{"formula": "TaNbAsP", "sg": "Imm2", "case": "(010) face, thickness t = 3.4 Å", "xc": "revPBE", "electron affinity [eV]": 4.74}
{"formula": "TiMoN2", "sg": "P-6m2", "case": "(11-20) face, thickness t = 8.7 Å", "xc": "DFT-PBEsol", "electron work function [eV]": 4.08}
{"formula": "black orthorhombic cesium lead iodide", "case": "(010) face, thickness t = 4.9 Å", "xc": "PET-OMAD-S (machine-learned potential)", "γ_surf [J m⁻²]": 0.11}
{"formula": "AlIn2GaO6", "sg": "R3", "xc": "DFT-PBE", "effective mass of electrons [m_e]": 0.23}
{"formula": "Mn3Pd3SiGe2", "sg": "P-62m", "xc": "DFT (LDA)", "DOS within ~0.4 eV of E_F [states/eV per atom]": 0.514, "spin polarization P close to the Fermi level [%]": -51.96, "maximum local spin moment [μ_B]": 3.038}
{"formula": "GaAlB2N4", "sg": "P3m1", "case": "(11-20) face, thickness t = 4.3 Å", "xc": "PBE0@PBE", "calculated minimum direct band gap [eV]": 3.591}
{"formula": "Sr2LaRuO6", "sg": "R-3", "case": "neutral La_Sr, pure-element reservoirs, 30-atom supercell", "xc": "MACE-MPA-0 (machine-learned potential)", "remark": "not the ground state", "formation energy E_f [eV]": -1.83}
{"formula": "Ga3PAs2", "sg": "P3m1", "case": "(11-20) face, thickness t = 9.9 Å", "xc": "PBE0@PBE", "calculated minimum direct band gap [eV]": 2.564}
{"formula": "MnNbSi2", "sg": "P21", "case": "(001) face, thickness t = 14.3 Å", "xc": "DFT-PBEsol", "electron work function [eV]": 3.60}
{"formula": "WMoSi4", "sg": "Cmmm", "xc": "DFT-PBE", "remark": "doubtful", "DOS within ~0.2 eV of E_F [states/eV per atom]": 0.083}
{"formula": "rock-salt yttrium bismuthide", "case": "(001) face, thickness t = 15.8 Å", "experiment": "bulk YBi (Fm-3m): band gap 0 eV (metallic, no gap)", "xc": "DFT-PBE", "calculated bandgap [eV]": 0.00}
{"formula": "Hg2ZnSeTe2", "sg": "Imm2", "xc": "PET-MAD-S 1.6 (machine-learned potential)", "volume [Å³ per atom]": 31.0}
{"formula": "TaSeS", "sg": "R3m", "case": "sheet, 3 layers", "xc": "DFT (LDA)", "DOS within ~0.2 eV of E_F [states/eV per atom]": 0.666}
{"formula": "rock-salt scandium nitride", "sg": "Fm-3m", "experiment": "volume 10.94 Å³/atom (diffraction)", "xc": "SevenNet-0 (machine-learned potential)", "volume [Å³ per atom]": 11.5}
{"formula": "WSSe", "sg": "R3m", "case": "two-dimensional crystal, layer count 3", "xc": "PET-MAD-S 1.6+D3(BJ) (machine-learned potential)", "cleavage energy [J m⁻²]": 0.53}
{"formula": "In2NP", "sg": "P3m1", "case": "(11-20) face, thickness t = 3.9 Å", "xc": "WC", "E_vac − E_VBM [eV]": 5.40}
{"formula": "GeS", "case": "Pb substituting for Ge in a sheet, 1 in 16", "xc": "PBEsol+D3", "remark": "doubtful", "electron affinity [eV]": 3.52}
{"formula": "Sc3AlN4", "sg": "Pm-3m", "xc": "DFT-PBEsol", "lattice parameter a [Å]": 4.395}
{"formula": "TiCrP", "sg": "P-62m", "case": "(10-10) face, thickness t = 11.1 Å", "xc": "DFT-PBE", "remark": "doubtful", "γ_surf [J m⁻²]": 2.51}
{"formula": "Sr4ZrTiMn2O12", "sg": "I4/mmm", "xc": "DFT (LDA)", "remark": "not the ground state; doubtful: the cell and its end members may not have kept one structure", "Sr2TiMnO6–Sr2ZrMnO6 mixing energy (P4/mmm endmembers as reference) [meV/atom]": -4.567}
{"formula": "Zr3WRu2Si3", "sg": "Amm2", "xc": "PW91", "calculated bandgap [eV]": 0.00}
{"formula": "HfTiGe2", "sg": "Amm2", "case": "(010) face, thickness t = 3.8 Å", "xc": "DFT-PBEsol", "γ_surf [J m⁻²]": 1.89}
{"formula": "Hf2S2TeSe", "sg": "P-1", "xc": "PBE+D3(BJ)", "remark": "doubtful: it relaxed to a cell whose proportions differ from the given one's by over 8%", "formation energy per atom [eV per atom]": -1.38}
{"formula": "Mg2Zn3Te5", "sg": "Imm2", "xc": "DFT-PBEsol", "lattice parameter a [Å]": 4.377, "b-axis length [Å]": 21.96, "cell parameter along the c axis [Å]": 6.256, "volumetric mass density [g cm⁻³]": 4.876, "mean nearest-neighbour distance [Å]": 2.662, "shortest interatomic distance [Å]": 2.635}